Calculated properties

crystal & symmetry & case & measured & theory & remark & result \\
\hline
trigonal BaSi2 & P-3m1 & -1% uniaxial strain along [1-100] & unstrained BaSi2 (P-3m1): volume = 25.20 Å³/atom (diffraction) & DFT-PBEsol & - & volume 24.3 Å³ per atom \\
monoclinic Mg2GeO4 & C2/m & using the Mg2SnO4 cell parameters & - & CAM-B3LYP & - & absorption index k at 589 nm 0.000 \\
tetragonal AgPdCaSi2 & I-4m2 & - & - & DFT-PBEsol & - & frequency of the lowest Γ-point optical mode (negative values denote imaginary frequencies) 108.3 cm-1 \\
Ti3Co5Al2 & P4/mmm & - & - & DFT-PBEsol & - & density of states within about 0.2 eV of the Fermi energy 0.755 states/eV per atom; spin polarization near the Fermi level 12.46 %; largest on-site spin moment 0.932 μ_B \\
TaNbIr10 & C2/m & - & - & DFT-r2SCAN & - & average Ta-site bond length (12 nearest neighbors) 2.740 Å \\
rhombohedral Ag3Na3As2 & R-3m & - & - & DFT-PBEsol & - & volume 22.6 Å³ per atom \\
rhombohedral SrLi2Na2P2 & R-3m & - & - & DFT (LDA) & - & electron effective mass 0.38 mₑ \\
tetragonal CrV8 & I4/mmm & - & - & DFT-HSE06 & - & density of states within about 0.2 eV of the Fermi energy 1.156 states/eV per atom \\
monoclinic Zn4CuAg & C2/m & -3% equibiaxial strain in (100) & - & r²SCAN+D3(BJ) & - & calculated energy band gap 0.00 eV \\
cubic ordered Cs3Ta0.5Nb0.5Se4 & P-43m & using the Cs6TaNbPo8 cell parameters & - & DFT-HSE06 & - & threshold energy for strong absorption (10 per micrometer) 3.111 eV; power reflection coefficient at 589 nm 11.59 %; real part of the complex refractive index at 589 nm 2.032; absorption index k at 589 nm 0.000; real part of the complex refractive index at 193 nm 1.565; absorption index k at 193 nm 0.682 \\
K2NiF4-type ZnRb2F4 & I4/mmm & - & - & BLYP & - & electron effective mass 0.50 mₑ \\
KLuO2 & P63/mmc & at 10 GPa & - & DFT-r2SCAN & - & bulk modulus B0 139 GPa \\
rhombohedral ordered Ge0.6Sn0.4S0.4Te0.6 & R3m & - & - & DFT-PBEsol & doubtful: the gap is so narrow that the bands may be crossed or inverted & calculated direct band gap 0.213 eV \\
Mg2Al2O5 & P63/mmc & - & - & DFT-PBEsol & - & ε(0) 10.2 \\
triclinic C16H11ITe & P1 & - & - & DD-r²SCANH & - & calculated energy band gap 1.75 eV \\
orthorhombic AuAg3Ti3 & Cmcm & 44% unlike-species pairs, Cmcm ordering & - & MACE-MPA-0 (machine-learned potential) & - & energy per atom referenced to the Cmcm-ordered phase with 56% unlike pairs -10.09 meV per atom \\
monoclinic Ni4CuCo3 & Cm & - & - & DFT-r2SCAN & - & magnetization M 1.04 μB/atom \\
monoclinic GaAs3Sb4Se4Te8 & Pm & - & - & PET-OMAD-S+D3(BJ) (machine-learned potential) & - & bulk modulus B0 55 GPa \\
fcc Co & - & - & Co (cubic close-packed (fcc), nanocrystalline, Fm-3m): ordered moment = 1.8 μB (film, 21.6 nm, for Co, 300 K, SQUID magnetometry) & DFT-HSE06 & - & density of states within about 0.2 eV of the Fermi energy 0.393 states/eV per atom; spin polarization near the Fermi level -52.17 %; largest on-site spin moment 1.838 μ_B \\
W2MnPtNi2 & P4mm & -1.6% biaxial strain in the (100) plane & - & SOGGA & - & magnetization M 0.00 μB/atom \\
trigonal Cr2MnO8 & P-3 & parallel spin configuration & - & rev-vdW-DF2 & - & magnetization M 0.27 μB/atom \\
orthorhombic ordered HfRuSi0.5Ge1.5 & Amm2 & - & - & DFT-r2SCAN & - & volume 16.0 Å³ per atom \\
cubic NpS & Fm-3m & - & - & LDA (VWN) & - & magnetization M 1.86 μB/atom \\
tetragonal CuRuMg2 & P4/mmm & - & - & PET-OMat-S (machine-learned potential) & - & volume 15.2 Å³ per atom \\
orthorhombic Ga2Cu4AgLiS8 & Amm2 & - & - & optPBE-vdW & - & density of states within about 0.4 eV of the Fermi energy 0.686 states/eV per atom \\
cubic Cd3CrTe4 & P-43m & - & - & DFT-PBEsol & - & magnetization M 0.50 μB/atom \\
SbRuO3 & Pm-3m & - & - & r²SCAN+SOC & - & largest single-atom μ_orb (magnitude) 0.003 μ_B \\
CdSnZn2Te4 & I-4 & +1.5% biaxial strain in the (001) plane & - & DFT-r2SCAN & - & strain energy 1.585 meV per atom; average in-plane stress (tensile positive) 0.483 GPa \\
VC & P-6m2 & - & - & HSE03 & - & magnetization M 0.45 μB/atom \\
tetragonal C12H36Br2P4Tc & I-42m & under an applied pressure of 1 GPa & C12H36Br2P4Tc (I-42m) at ambient pressure: a = 9.477, c = 12.123 Å (150 K, X-ray diffraction) & rVV10 & - & unit-cell parameter a 9.212 Å; length of lattice vector c 11.67 Å; mass per unit volume 1.885 g/cm^3; mean NN distance 1.230 Å; shortest H nearest-neighbour distance 1.092 Å; longest H bond length in the first coordination shell 1.099 Å \\
trigonal AgOsTaO6 & P312 & +2% equibiaxial strain in (0001) & - & r²SCAN+rVV10 & - & magnetization M 0.22 μB/atom \\
Ca4SeTe3 & Cmmm & - & - & DFT-r2SCAN & - & reciprocal of the direction-averaged inverse hole effective mass 0.395 mₑ; GH 28.26 GPa; Hill Young's modulus EH 69.37 GPa; νH 0.227; longitudinal wave velocity of the polycrystalline aggregate 4.384 km s⁻¹ \\